Simulation summary

## Al2LuO6Sc (I-42m, #121)
PBEsol results
volume: 9.5 Å³/atom

## YInGaAs3 (C2/m)
PBEsol results
volume: 22.0 Å³/atom

## CGe7 (Amm2, #38)
PBEsol results
volume: 20.0 Å³/atom

## InAl2Sb3 (P3m1), at 1.5 GPa
PBEsol results
volume: 30.1 Å³/atom

## ordered Mg0.6Zn0.4O (R-3m, #166), uniaxial [1-100] strain of -3%
PBEsol results
volume: 9.4 Å³/atom

## O5TaV (P2_1/m, #11), -1.2% (001) biaxial strain
PET-MAD-S 1.6 (machine-learned potential) results
volume: 12.7 Å³/atom
experiment: unstrained O5TaV (Pnma): volume 16.19 Å³/atom (diffraction)

## Co2Cs2O5Rb2 (C2/c, #15)
PBE+U results
volume: 21.7 Å³/atom

## KLaO6Ti2 (P4/mmm, #123)
PBEsol results
volume: 11.8 Å³/atom

## Na2LiScCl6 (Fm-3m)
LDA results
volume: 22.3 Å³/atom

## MgZnO2 (P3m1)
SevenNet-0 (machine-learned potential) results
volume: 12.3 Å³/atom

## CuAu-ordered Ga0.5Al0.5N
PBE+D3(BJ) results
volume: 11.0 Å³/atom

## MoO5W (I4mm, #107)
PET-MAD-S 1.6 (machine-learned potential) results
volume: 17.6 Å³/atom

## BaLiP (P-6m2, #187)
MS2 results
volume: 25.2 Å³/atom

## Al2Ni (P-3m1, #164)
MACE-MPA-0 (machine-learned potential) results
volume: 13.8 Å³/atom

## ordered PtGe0.25Si0.75 (Pm, #6)
PET-OMat-S (machine-learned potential) results
volume: 15.7 Å³/atom

## CdLi2SiTe4 (I-4, #82)
PET-OMAD-S (machine-learned potential) results
volume: 30.2 Å³/atom

## IrO8Ru3 (C2/m, #12), +0.75% (001) biaxial strain
GFN1-xTB (tight binding) results
volume: 10.8 Å³/atom

## O6Si2Ti (C222, #21), P2 ordering, 67% unlike pairs
PBE results
volume: 16.1 Å³/atom

## face-centered cubic Cu
GFN1-xTB (tight binding) results
volume: 14.0 Å³/atom
experiment: volume 11.81 Å³/atom (diffraction)

## ordered Sn0.5Ge0.5 (R3m, #160), +1% (0001) biaxial strain
GFN1-xTB (tight binding) results
volume: 29.1 Å³/atom

## Fe5Co3Pt2 (P4/mmm)
MACE-MPA-0 (machine-learned potential) results
volume: 12.7 Å³/atom

## Al2O6SrTi (I-42m, #121)
r²SCAN results
volume: 9.9 Å³/atom

## O7Y2Zr2 pyrochlore, -1.6% (001) biaxial strain
PBEsol results
volume: 12.6 Å³/atom

## O4PSc (I-4, #82)
PBEsol results
volume: 21.7 Å³/atom
experiment: O4PSc (I41/amd): volume 10.43 Å³/atom (diffraction)

## ordered Sn0.5Si2Ge1.5C (Cm, #8), uniaxial [001] strain of -1%
PBEsol results
volume: 17.1 Å³/atom

## ordered Sn0.5Si0.5C (P-4m2, #115), uniaxial [100] strain of +0.8%
PET-MAD-S 1.6 (machine-learned potential) results
volume: 13.1 Å³/atom

## AlN6Sc5 (P-6m2, #187)
PET-OMAD-S (machine-learned potential) results
volume: 12.6 Å³/atom

## B6Fe21V2 (Fm-3m, #225)
PBE results
volume: 10.2 Å³/atom

## pyrite-type PtSb2 (Pa-3, #205)
MACE-MPA-0 (machine-learned potential) results
volume: 23.4 Å³/atom
experiment: volume 22.28 Å³/atom (diffraction)

## Ru3PtNiSi5 (P4mm)
PBE results
volume: 12.8 Å³/atom

## rock-salt BrLi
vdW-DF2 results
volume: 22.4 Å³/atom
experiment: volume 20.81 Å³/atom (diffraction)

## FeNiPt2 (P4/mmm, #123)
EAM (force field) results
volume: 12.7 Å³/atom